Computed values

AlIr4Ni2Pt (R-3m) by WC -> DOS near E_F (about ±0.2 eV) 1.306 states/eV per atom
CoFeNiPt (Pmmm), (010) in-plane biaxial strain of -0.8% by PET-OMat-S (machine-learned potential) -> volume 12.3 Å³/atom
Pb3Se2SnTe2 (Pm) by rev-vdW-DF2 -> formation energy per atom -0.43 eV per atom
NbReS4 (P-6m2) by r2SCAN+rVV10 -> volume 18.6 Å³/atom
PbSiSn2 (R3m) by DFT-PBE -> volume 34.3 Å³/atom
Au (Fm-3m) by LAK -> C44 16.11 GPa, polycrystalline Poisson's ratio ν (Hill average) 0.444, polycrystalline longitudinal sound velocity 2.615 km s⁻¹, polycrystalline transverse sound velocity 0.830 km s⁻¹, Debye temperature from elastic wave velocities 104.9 K [expt.: C44 = 42 GPa (fcc), Poisson's ratio = 0.425 (300 K), longitudinal speed of sound = 3.24 km/s (polycrystal, 295 K), transverse speed of sound = 1.2 km/s (approximate), Debye temperature = 162 K (0 K, from elastic constants)]
Ga4Te2SeS (P3m1), -1.2% biaxial strain in the (0001) plane by PBE+D3(BJ) (remark: without LO-TO splitting) -> highest optical phonon frequency at Γ 299 cm-1
ordered MgS0.75Te0.25 (P3m1) by DFT-PBEsol -> m_h* (harmonic average over directions) 0.458 m_e, isotropic shear modulus μ (Hill approximation) 15.07 GPa, isotropic Young's modulus in the Voigt–Reuss–Hill (VRH) scheme 41.10 GPa, C11 74.84 GPa, C12 42.46 GPa
cubic Laves phase Pd2Sr by PET-MAD-S 1.6 (machine-learned potential) -> isotropic shear modulus μ (Hill approximation) 29.24 GPa, isotropic Young's modulus in the Voigt–Reuss–Hill (VRH) scheme 79.22 GPa, C11 118.0 GPa, C12 77.08 GPa, C44 37.18 GPa, polycrystalline Poisson's ratio ν (Hill average) 0.354
S5Te3V2W2 (Cm), (100) in-plane biaxial strain of +2.4% by r2SCAN+D3(BJ) -> a 25.48 Å, cell length b 3.395 Å, cell length c 5.868 Å, calculated density 6.690 g/cm³, average nearest-neighbour interatomic distance 2.459 Å, smallest first-neighbour distance of tellurium 2.710 Å
CdHgZnTe3 (P3m1) by PET-OMat-S+D3(BJ) (machine-learned potential) -> volume 32.6 Å³/atom
GeSiW (I4mm), (001) in-plane biaxial strain of -2% by DFT-PBEsol -> a 3.188 Å, cell length c 8.076 Å, calculated density 11.52 g/cm³, average nearest-neighbour interatomic distance 2.607 Å, smallest first-neighbour distance of tungsten 2.592 Å, longest W bond length in the first coordination shell 2.759 Å
Sn3C (P-3m1) by DFT-PBEsol -> DOS near E_F (about ±0.2 eV) 0.390 states/eV per atom
NaLiSe2 (P63/mmc) by DFT (r2SCAN) -> volume 22.3 Å³/atom
AuO2Y (P63/mmc), (0001)-plane biaxial strain: +3%, cell clamped out of plane by HSE06@PBE -> calculated band gap 3.63 eV
O12Re3W (Pmm2) by rVV10 -> calculated density 7.700 g/cm³, average nearest-neighbour interatomic distance 1.821 Å, a 3.775 Å, cell length b 3.799 Å, cell length c 14.05 Å, mean distance d_avg of the 5 nearest atoms from the Re site 1.889 Å
VSe2, sheet by DFT-PBE (remark: without LO-TO splitting) -> highest optical phonon frequency at Γ 339 cm-1
CoNi2Ru (C2/m) by DFT-PBE -> DOS near E_F (about ±0.2 eV) 1.832 states/eV per atom, average v_F 2.031 10⁵ m/s
1T-Se2Sn (P-3m1), under uniaxial strain of +2.25% in the [11-20] direction, other dimensions fixed by revPBE+D3(BJ) -> lowest zone-center optical phonon frequency (negative if imaginary) 131.9 cm-1
Mg4N4Os (P-43m) by DFT-PBEsol -> volume 12.4 Å³/atom
Hg2CdSTe2 (Imm2) by SevenNet-0 (machine-learned potential) -> formation energy per atom -0.28 eV per atom
rock-salt NSc by DFT-PBE (remark: without LO-TO splitting) -> highest optical phonon frequency at Γ 290 cm-1 [expt.: NSc (Fm-3m): highest zone-centre phonon = 340.7 cm⁻¹ (film, spectroscopic ellipsometry)]
Bi2MnO6V (C2/c) by PBE+U -> volume 13.0 Å³/atom
ilmenite AgBiO3, (0001)-plane biaxial strain: -2.4%, cell clamped out of plane by DFT-PBEsol (remark: doubtful) -> DOS near E_F (about ±0.2 eV) 0.229 states/eV per atom
ordered Ta0.5Nb0.5O2 (P21/c), +3% axial strain in the [100] direction by DFT-PBEsol -> DOS near E_F (about ±0.4 eV) 0.441 states/eV per atom, strain energy per atom 5.944 meV per atom, σ_uniaxial (tensile > 0) 5.742 GPa
CGaGeV (P3m1), at 3 gigapascals by DFT-PBEsol -> a 3.122 Å, cell length c 14.04 Å, calculated density 5.754 g/cm³, average nearest-neighbour interatomic distance 2.084 Å, smallest first-neighbour distance of carbon 1.746 Å, longest C bond length in the first coordination shell 2.004 Å
GaScSe2Te (R3m) by PBE+D3(BJ) -> volume 24.2 Å³/atom
cubic F6InKRb2 by SevenNet-l3i5 (machine-learned potential) -> volume 20.1 Å³/atom [expt.: volume = 18.78 Å³/atom (298 K, diffraction)]
Ir2Se3 (Pbcn), (001) in-plane biaxial strain of +1.5% by DFT-PBEsol -> strain energy per atom 6.059 meV per atom, avg. in-plane stress (+ = tension) 3.772 GPa
NiAs-type AlAs by GFN1-xTB (tight binding) (remark: doubtful: it relaxed to a cell whose proportions differ from the given one's by over 8%) -> volume 16.7 Å³/atom [expt.: AlAs (F-43m): volume = 22.67 Å³/atom (diffraction)]
MgZnO2 (P-4m2), +2.4% biaxial strain in the (001) plane by GLLB-SC -> m_h* (harmonic average over directions) 1.074 m_e
L10 MnPd by DFT-PBE (remark: not the ground state) -> magnetic moment 2.22 μB/atom